Simulation summary

| Crystal | Symmetry | Case | experimental value | Theory | Work function [eV] |
|---|---|---|---|---|---|
| Ag2PdO2 | Immm | (010) surface, 9.1 Å film | - | r²SCAN | 4.92 |
| CuTi(11-20) surface | P-6m2, #187 | film 8.1 angstroms in thickness | - | GGA-PBE | 3.19 |
| Ti(11-20) surface | P6/mmm, #191 | film 6.9 angstroms in thickness | Ti (hcp, P63/mmc): work function = 4.33 eV | GGA-PBE | 4.33 |
| MoTe2 | P21/m, #11 | two-dimensional crystal, number of layers: 1 | MoTe2 (1T' (monoclinic), P21/m): work function = 4.5 eV (film, UPS) | LDA | 4.70 |
| B2 MgY | Pm-3m | (110) surface, 16.1 Å film | - | GGA-PBE | 3.57 |
| Ru2LaP2(101) surface | I4/mmm, #139 | film 7.5 angstroms in thickness | - | r2SCAN+rVV10 | 4.73 |
| Ni2PtCoSi4(001) surface | P21/m, #11 | film 7.7 angstroms in thickness | - | GGA-PBEsol | 5.15 |
| TaWSi4 | Cmmm | (010) surface, 8.0 Å film | - | GGA-PBEsol | 4.30 |
| 1T-Nb2CS2 | P-3m1, #164 | two-dimensional crystal, number of layers: 1 | - | LDA | 5.79 |
| Ag2Au3 | - | slab cut parallel to the (001) plane, approximately 7 Å thick, {110} in cubic notation, with zinc replacing the outermost silver | - | GGA-PBEsol | 4.11 |
| CdAg | - | slab cut parallel to the (11-20) plane, t ≈ 8 Å, outermost Ag atoms replaced with Au | - | GGA-PBEsol | 4.36 |
| W2RuZr3Si3 | - | slab cut parallel to the (010) plane, approximately 12 Å in thickness, {10-10}-oriented in the parent hexagonal frame, titanium in place of the outermost silicon | - | GGA-PBE | 3.62 |
| CuNbZrLi(010) surface | Pmm2, #25 | film 10.9 angstroms in thickness | - | r²SCAN | 3.92 |
| Nb2AsP | Imm2 | (010) surface, 6.8 Å film | - | optB88-vdW | 4.84 |
| CuNiFe(11-20) surface | P3m1, #156 | film 6.2 angstroms in thickness | - | GGA-PBEsol | 4.45 |
| NbSiAs | P4/nmm | (100) surface, 7.0 Å film | - | PBE+SOC | 4.45 |